DFT results

Q: What does r2SCAN meta-GGA give for α-quartz SiO2 (P3221)?
A: The elastic constant C33 is 106.5 GPa, the elastic constant C44 is 58.85 GPa, the Poisson's ratio (Hill average) is 0.084, the longitudinal speed of sound in a polycrystal is 6.048 km/s, the transverse speed of sound in a polycrystal is 4.076 km/s and the elastic Debye temperature is 569.0 K.
When SiO2 (P3221) is measured, the C33 is 105.75 GPa (α-quartz, single crystal, constant electric field), the C44 is 57.9 GPa (quartz, single crystal, 293 K), the Poisson's ratio is 0.08 (quartz, isotropic mean value for mineral), the longitudinal speed of sound is 5.74 km/s (quartz, 303 K), the transverse speed of sound is 4.09 km/s (295 K, Voigt-Reuss-Hill average of measured elastic constants) and the Debye temperature is 586 K (quartz, single crystal).

Task: estimate the DFT-LDA result for ordered Ga0.5Al0.5Sb (Pmn21).
Answer: volume 28.1 Å³ per atom

Task: estimate the MACE-MPA-0 (machine-learned potential) result for Co4NiSi10 (R-3m).
Answer: formation energy -0.47 eV per atom

Task: estimate the MACE-MPA-0 (machine-learned potential) result for Pb2InNbO6 (P4/mmm).
Answer: formation energy -1.84 eV per atom

Task: estimate the PET-OMat-S (machine-learned potential) result for MoCrSe6 (Fm-3m).
Answer: elastic constant C11 104.0 GPa, elastic constant C12 24.76 GPa and elastic constant C44 -5.13 GPa

Task: estimate the SCAN result for a sheet of ZrSnSe4.
Answer: formation energy -0.86 eV per atom

Task: estimate the GFN1-xTB (tight binding) result for C (R-3m) (-3% equibiaxial strain in (0001), other strain components zero) (remark: without LO-TO splitting).
Answer: highest zone-center phonon 1704 cm⁻¹
Experimentally, unstrained C (diamond, Fd-3m) has a highest zone-centre phonon of 1332 cm⁻¹ (single crystal, T2g, Raman).

Task: estimate the PET-MAD-S 1.6 (machine-learned potential) result for BaTiTe3 (P63/mmc) (-2% biaxial strain in the (0001) plane).
Answer: energy relative to the unstrained cell 6.498 meV/atom and mean in-plane stress, positive in tension -1.693 GPa